Calculated properties

When Ta3NbSi2 (Cmcm) is calculated with BEEF-vdW, the density of states within about 0.4 eV of the Fermi level is 0.626 states/eV per atom.

When CuAgAl2S3Te (Pm) is calculated with PET-OMat-S (machine-learned potential), the formation energy is -0.58 eV per atom.

We ran MACE-MPA-0 (machine-learned potential) on PbCu2BeSe4 (Ama2) and found that its formation energy is -0.33 eV per atom.

When V3Sr2O8 (C2/m) is calculated with r2SCAN, the net magnetic moment is 0.23 μB per atom.

We ran HSE06 on In3PAs2 (Imm2) (biaxially strained by -0.8% in the (001) plane) and found that its calculated smallest direct gap is 0.702 eV. In the lab, unstrained In3PAs2 (alloy, F-43m) shows a band gap of 0.7 eV (0 K, transmission edge and photoluminescence).

We ran r2SCAN on PdCo2Fe9 (P4/mmm) and found that its formation energy is -0.09 eV per atom.

We ran r2SCAN on Mo3Ni2O8 (P63mc) (under uniaxial strain of -1% in the [0001] direction) (remark: doubtful: a label or description may not fit the structure that was computed) and found that its net magnetic moment is 0.31 μB per atom.

We ran HSEsol on Ga2TeSe2 (P1) and found that its calculated smallest direct gap is 1.922 eV.

When CuLa (P63/mmc) is calculated with optPBE-vdW, the volume is 26.5 Å³ per atom.

We ran PBEsol on Lu2GeSe (R-3m) and found that its volume is 22.4 Å³ per atom.

We ran BEEF-vdW on Zr2TiVS8 (P-3m1) (at 4 GPa) and found that its net magnetic moment is 0.09 μB per atom.

When Fe5Si (P-3m1) is calculated with WC, the net magnetic moment is 1.58 μB per atom.